| Compound | Symmetry | System | Method | Remark | Volume [Å3/atom] | lab value |
|---|---|---|---|---|---|---|
| CuMo3 | R-3m | - | EAM (force field) | doubtful: it relaxed to a cell whose proportions differ from the given one's by over 8% | 16.5 | - |
| monoclinic HfO2 | P2_1/c | -3% uniaxial strain along [001] | PBEsol | - | 11.1 | unstrained HfO2 (P21/c): volume 11.53 Å³/atom (diffraction) |
| In3AlN4 | Cm | - | PET-OMAD-S (machine-learned potential) | - | 14.1 | - |
| Ti2MoN3 | Immm | at 12 GPa | r2SCAN | - | 9.4 | - |
| HfMoSi | Pnma | - | PET-OMat-S (machine-learned potential) | - | 16.6 | - |
| YSc2AlN4 | Cm | -1% biaxial strain in the (001) plane | PBEsol | - | 11.3 | - |
| ZrNb2TaSi8 | C222 | +3.6% biaxial strain in the (001) plane | r2SCAN | - | 15.8 | - |
| face-centered cubic Mo | - | - | PBE+rVV10L | - | 15.9 | Mo (Im-3m): volume 15.58 Å³/atom (diffraction) |
| KSrCO3F | P-6m2 | -1% biaxial strain in the (0001) plane | PBE | - | 16.5 | unstrained KSrCO3F (P-6m2): volume 16.07 Å³/atom (293 K, diffraction) |
| LiAlNb2O6 | Pmm2 | at 8 GPa | PBEsol | - | 10.7 | - |
| ZrSnHf2Si4O16 | Immm | - | r²SCAN+D3(BJ)-ATM | - | 10.1 | - |
| Sn3N4 | I-43d | - | SevenNet-l3i5 (machine-learned potential) | - | 15.7 | - |
| Ti3MoAl8 | Imm2 | - | EAM (force field) | - | 17.1 | - |
| tetragonal TlInTe2 | - | - | LDA | - | 30.3 | volume 32.38 Å³/atom (diffraction) |
| Mo4IrPt2Ag | Pmm2 | - | MACE-MPA-0 (machine-learned potential) | - | 15.4 | - |
| TaVO5 | P2/m | - | PBEsol | - | 12.5 | TaVO5 (Pnma): volume 16.19 Å³/atom (diffraction) |
| Si2Ge5C | P3m1 | - | MACE-MPA-0 (machine-learned potential) | - | 19.8 | - |
| PtPd2NiSi4 | Pm | -2% biaxial strain in the (001) plane | PBE | - | 14.3 | - |
| ramsdellite-type TiO2 | - | - | PBE | - | 11.8 | volume 11.43 Å³/atom (diffraction) |
| CaIn2 | P6_3/mmc | -2.4% biaxial strain in the (0001) plane | MACE-MPA-0 (machine-learned potential) | - | 26.4 | - |
| CdMgZn2Te4 | Pmm2 | +3% uniaxial strain along [010] | PBE | - | 32.7 | - |
| KCo2Mg9 | P6/mmm | - | MACE-MPA-0 (machine-learned potential) | - | 23.8 | - |
| Ti6ZnSn | P-6m2 | - | PET-OMAD-S (machine-learned potential) | - | 16.6 | - |
| IrCoNi2Si4 | Pm | +2.4% biaxial strain in the (001) plane | PET-MAD-S 1.6 (machine-learned potential) | - | 12.8 | - |
| Pt3Ta2Se8 | Pbam | -1% biaxial strain in the (001) plane | PBEsol | - | 21.9 | - |
| AgCu2Al | F-43m | - | PBE | - | 14.0 | - |
| Cd3SbAs | Cmme | at 3 GPa | PET-MAD-S 1.6 (machine-learned potential) | doubtful: it relaxed to a cell whose proportions differ from the given one's by over 8% | 26.1 | - |
| Ni2In3 | P-3m1 | - | PBEsol | - | 17.3 | volume 17.65 Å³/atom (diffraction) |
| BaScIr6Si4 | P6/mmm | - | PET-OMat-S (machine-learned potential) | - | 16.9 | - |
| Cs2SrV4O12 | P4/mmm | at 1.5 GPa | PBE | - | 18.6 | Cs2SrV4O12 (P4/mmm) at ambient pressure: volume 18.41 Å³/atom (diffraction) |
| Mg2CdZnO4 | P3m1 | at 1.5 GPa | PBE+U | - | 13.2 | - |
| Ge2HfTiO6 | Fm-3m | - | r2SCAN | - | 12.4 | - |